Calculations on MoN [P6₃/mmc, No. 194] (+2.4% biaxial strain in the (10-10) plane) with HISS yield a calculated electronic band gap of 0.00 eV. Experiment gives unstrained MoN (P63mc) a band gap of 0 eV (a metal, no gap).

Calculations on ordered InSe₂.₅S₀.₅ [P1, No. 1] (+2% uniaxial strain along [001], other dimensions held) with TASK yield a calculated electronic band gap of 1.42 eV.

With r2SCAN0, we obtain for BAl3P3As [Pmm2] a calculated electronic band gap of 2.43 eV.

With HSE06@PBE, we obtain for InBN₂ [P4̄m2, No. 115] a calculated electronic band gap of 1.96 eV.